crystal  space group  case  functional  remark  result  observed
barium aluminum gallium selenide (BaAlGaSe$_{4}$)  Ama2  uniaxially strained by +3% along [001], zero transverse strain  DFT-r2SCAN  -  static dielectric constant 8.8  -
copper gallium oxide (CuGaO$_{2}$)  C2/m  -  PET-OMAD-S (machine-learned potential)  -  bulk modulus 162 GPa  CuGaO2 (delafossite, R-3m): bulk modulus = 202 GPa (powder)
KPdO$_{6}$Br  P312  -  DFT (LDA)  -  volume 13.9 Å³/atom  -
Pd-Zn compound PdZn  P2$_{1}$3  -  DFT-HSE06  -  density of states within about 0.2 eV of the Fermi level 0.326 states/eV per atom  -
tin oxide (SnO$_{2}$)  C2/m  -  DFT-PBEsol  -  computed smallest direct gap 1.499 eV  SnO2 (P42/mnm): band gap = 3.5 eV (n-type electrode)
lithium cadmium lead oxide (Li$_{2}$CdPbO$_{4}$)  I-42m  -  DFT-r2SCAN  doubtful: it relaxed to a cell whose proportions differ from the given one's by over 8%  volume 12.6 Å³/atom  -
Ir2In2B  C2/m  -  DFT-r2SCAN  -  density of states within about 0.4 eV of the Fermi level 0.306 states/eV per atom  -
copper aluminum selenide (CuAlSe$_{2}$)  P4$_{2}$/m  +2.25% (001) biaxial strain  WC  -  lowest optical phonon at the zone centre (negative if imaginary) 41.10 cm⁻¹  -
indium aluminum nitride (In$_{2}$Al$_{3}$N$_{5}$)  R3m  at 5 gigapascals  DFT-r2SCAN  -  change in volume -2.678 %  -
LiNbO3-type ZnSnO3  R3c  -  r²SCAN+D3(BJ)-ATM  -  volume 11.2 Å³/atom  -
Ca2TeCl2  P-3m1  on the lattice of Sr2TeCl2  WC  -  computed smallest direct gap 2.932 eV  -
Y$_{3}$PSe$_{2}$  C2/m  -  PET-OMAD-S (machine-learned potential)  -  volume 22.6 Å³/atom  -